Q: What does DFT (PBEsol) give for TaCuZn2 (space group Cmmm)?
A: The electronic density of states near the Fermi level (within about 0.4 eV) is 0.374 states/eV per atom, the shear modulus (VRH average) is 67.55 GPa, the E_VRH is 177.0 GPa, the Poisson's ratio ν_H in the Hill approximation is 0.310, the polycrystalline P-wave velocity is 4.680 km/s and the transverse acoustic velocity v_T in polycrystalline form is 2.454 km/s.

Task: estimate the DFT (PBEsol) result for In2Ga2ZnCuO8 (space group Pm).
Answer: electronic density of states near the Fermi level (within about 0.4 eV) 0.166 states/eV per atom, spin polarisation near the Fermi level -80.60 %, largest on-site spin moment 0.611 Bohr magnetons and alloy formation enthalpy from the R3m parent compounds InGaZnO4 and InGaCuO4 10.67 meV per atom

Task: estimate the DFT (PBEsol) result for the (010) facet of UAg2Tl2Se4 (space group C2/m) (d_slab = 4.2 Å).
Answer: E_vac − E_CBM 4.61 eV

Task: estimate the rVV10 result for SnGeSe4 (space group C2/c) (remark: doubtful: it relaxed to a cell whose proportions differ from the given one's by over 8%).
Answer: lowest ω_opt(Γ) (< 0 if imaginary) 44.55 cm⁻¹

Q: What does PET-OMat-S (machine-learned potential) give for Al10AsP7Sb2 (space group Pm)?
A: The shear modulus (VRH average) is 38.00 GPa, the E_VRH is 98.58 GPa, the highest zone-center phonon frequency of the computed cell is 347.4 cm⁻¹, the alloy formation enthalpy from the R-3m parent compounds Al5As4Sb and Al5P4Sb is 2.711 meV per atom, the Poisson's ratio ν_H in the Hill approximation is 0.297 and the polycrystalline P-wave velocity is 5.965 km/s.

Task: estimate the DFT (PBEsol) result for the (001) surface of Y3Ge2Si2 (space group C2/m) (13.4 Å film).
Answer: electron work function 3.09 eV

Task: estimate the PBEsol+SOC result for a neutral Co-on-Li antisite in LiCo2O4 (space group Fd-3m) (28-atom cell).
Answer: electronic density of states near the Fermi level (within about 0.4 eV) 0.754 states/eV per atom, net spin magnetisation per cell 5.916 Bohr magnetons, largest on-site spin moment 2.435 Bohr magnetons and largest orbital moment magnitude on any atom 0.131 Bohr magnetons

Q: What does r2SCAN meta-GGA give for Rb3Li2I5 (space group Immm)?
A: The cell volume per atom is 38.8 Å³/atom.

Q: What does r2SCAN meta-GGA give for Sr2IrGaO6 (space group C2/m)?
A: The formation enthalpy is -2.16 eV per atom.

Task: estimate the DFT-LDA result for a sheet of TlGeF2Br (space group P21/m) (3 layers) (remark: doubtful: the cell may not be fully relaxed).
Answer: theoretical bandgap energy 2.46 eV

Q: What does r2SCAN meta-GGA give for Cs2KRbHg2Te2 (space group P4222)?
A: The cell volume per atom is 42.0 Å³/atom.

Task: estimate the DFT (PBEsol) result for Y3Zn2Ga (space group P4/mmm).
Answer: electronic density of states near the Fermi level (within about 0.2 eV) 0.889 states/eV per atom, shear modulus (VRH average) 38.65 GPa, E_VRH 97.71 GPa, elastic constant C11 100.6 GPa, elastic constant C12 49.92 GPa and elastic constant C13 54.96 GPa

Q: What does DFT-LDA give for TaCoAl2 (space group P4/mmm)?
A: The electronic density of states near the Fermi level (within about 0.2 eV) is 0.478 states/eV per atom and the ⟨v_F⟩ is 3.226 10⁵ m/s.

Q: What does HSE06 hybrid DFT give for As_Te (site 2 of 3) in Hg3Zn2Te5 (space group F222) (1/15 substitution)?
A: The theoretical widest DOS gap near the Fermi level E_F is 0.561 eV and the theoretical energy gap between occupied and unoccupied states is 0.000 eV.

Task: estimate the DFT-LDA result for the (100) facet of NiSi2P3 (space group Imm2) (d_slab = 5.2 Å).
Answer: electron work function 5.36 eV

Q: What does r2SCAN meta-GGA give for the (110) facet of TaVRuAl (space group F-43m) (d_slab = 4.4 Å)?
A: The net magnetization is 0.73 μB per atom.

Task: estimate the r2SCAN+rVV10 result for the (101) facet of Ti3Fe2Ga (space group P4/mmm) (d_slab = 8.3 Å).
Answer: electronic density of states near the Fermi level (within about 0.2 eV) 0.607 states/eV per atom

Task: estimate the r2SCAN meta-GGA result for Al_Zn (3-fold site) in MgZn2WO6 (space group R3) (1/8 substitution).
Answer: substitutional energy -2.58 eV

Task: estimate the HSE06 hybrid DFT result for the (100) facet of Ga2Al3PAs4 (space group Imm2) (d_slab = 8.0 Å).
Answer: valence band maximum below the vacuum level 5.72 eV

Q: What does HSE06 hybrid DFT give for the (0001) facet of Nb3C2 (space group R-3c) (d_slab = 15.0 Å)?
A: The electronic density of states near the Fermi level (within about 0.2 eV) is 0.320 states/eV per atom.

When Sb2SeTe2 (R-3m) is measured, a = 4.178, c = 29.896 Å (rhombohedral tetradymite, 300 K, hexagonal setting, powder XRD).
Task: estimate the r2SCAN+D3(BJ) result for tetradymite-type Sb2SeTe2 (space group R-3m).
Answer: unit-cell edge length a 4.199 Å and lattice parameter c 30.55 Å

Q: What does DFT-LDA give for CdHg2Zn2Se5 (space group Imm2)?
A: The formation enthalpy is -0.44 eV per atom.

Q: What does r2SCAN meta-GGA give for Re_Mg in calcium titanate-type MgAl2O4 (1/6 substitution)?
A: The net spin magnetisation per cell is 1 Bohr magnetons.

Task: estimate the BEEF-vdW result for Cu2CdGeSSe3 (space group Cm) (remark: doubtful: it includes the strain energy of another functional's geometry).
Answer: formation enthalpy -0.35 eV per atom

Task: estimate the HISS result for the (010) facet of HgZnS2 (space group Pna21) (d_slab = 7.9 Å).
Answer: valence band maximum below the vacuum level 6.94 eV

Task: estimate the HISS result for TiPt8 (space group I4/mmm).
Answer: theoretical bandgap energy 0.00 eV

Task: estimate the r2SCAN meta-GGA result for V_N^{0} (next to 3 In, 2 Sc and 1 Y) in YSc2In3N6 (space group Cm) (calculated in a cell of 24 atoms) (remark: doubtful: the moment doesn't fit the electron count, so bands are partly filled on this k-mesh).
Answer: net spin magnetisation per cell 0.771 Bohr magnetons and largest on-site spin moment 0.091 Bohr magnetons

Task: estimate the DFT (PBEsol) result for InAl2GaBP5 (space group Cm) (remark: doubtful: the gap is so narrow that the bands may be inverted).
Answer: conduction-band effective mass 0.18 m_e

Task: estimate the DFT (PBEsol) result for V_Ge^{0} (next to 2 C) in Ge2C (space group P21) (Ge-rich case, periodic cell with 24 atoms).
Answer: energy of formation 1.24 eV

Task: estimate the r2SCAN meta-GGA result for the (100) facet of Ga5N2P3 (space group Imm2) (d_slab = 7.1 Å).
Answer: valence band maximum below the vacuum level 5.66 eV

Task: estimate the r2SCANh result for Hg_Tl in Li2TlI3 (space group P-4m2) (1/4 substitution) (remark: doubtful: a missing or small moment may come from starting with too little spin, or none).
Answer: theoretical widest DOS gap near the Fermi level E_F 2.160 eV, theoretical energy gap between occupied and unoccupied states 0.000 eV, net spin magnetisation per cell 0.000 Bohr magnetons and largest on-site spin moment 0.000 Bohr magnetons

Q: What does r2SCAN+rVV10 give for N_S (site 5 of 5) in Cd8S5Te3 (space group Cm) (1/10 substitution)?
A: The substitutional energy is 3.70 eV.